[MACE-MPA-0 (machine-learned potential)] Be3Hg2S3Te2 in R3m, No. 160: bulk modulus = 50 GPa
[PBEsol] Na2HOCl in P2_1/m, No. 11: calculated smallest direct gap = 3.817 eV
[HISS] HgLiRbF6 in P312, No. 149 (remark: doubtful: the run may have ended in a false, metastable or unconverged electronic or spin state; without LO-TO splitting): highest zone-center phonon = 1209 cm⁻¹
[r2SCAN+rVV10] WNi2Ag in P4/mmm: volume = 13.3 Å³ per atom
[vdW-DF3-opt1] LaIrGe in P4/nmm: density of states within about 0.2 eV of the Fermi level = 0.747 states/eV per atom
[PBEsol] Ca3SeC3 in Cmmm, No. 65, +1.5% [010] uniaxial strain: lowest optical phonon at the zone centre (negative if imaginary) = 48.83 cm⁻¹
[PBEsol] Sc3As2S in P-3m1, No. 164: resistivity times mean free path, ρλ (in the basal plane) = 17.54 10⁻¹⁶ Ω m², resistivity times mean free path, ρλ (along c) = 21.59 10⁻¹⁶ Ω m², Poisson's ratio (Hill average) = 0.229, longitudinal speed of sound in a polycrystal = 6.243 km/s, transverse speed of sound in a polycrystal = 3.701 km/s, elastic Debye temperature = 458.2 K
[r2SCAN] AlGaNiZn in P4mm, No. 99: density = 6.808 g/cm³, mean distance to the nearest neighbour = 2.543 Å, lattice constant a = 3.196 Å, lattice constant c = 5.272 Å, mean distance from the Zn site to its 14 nearest neighbours = 2.804 Å
[PET-OMat-S (machine-learned potential)] Cu2NiCa in R3m, No. 160: lowest optical phonon at the zone centre (negative if imaginary) = 92.80 cm⁻¹
[HSE06] AuAgNi2 in P2/m, No. 10 (remark: doubtful: the cell isn't fully relaxed; without LO-TO splitting): highest zone-center phonon = 215 cm⁻¹
[HSE06] CaZnSn in F-43m: volume = 25.1 Å³ per atom; vs measured: CaZnSn (P63mc): volume = 23.86 Å³/atom (diffraction)
[HSE06] BiSrBaF in P4/nmm, No. 129 (remark: doubtful: it includes the strain energy of another functional's geometry): formation energy = -2.05 eV per atom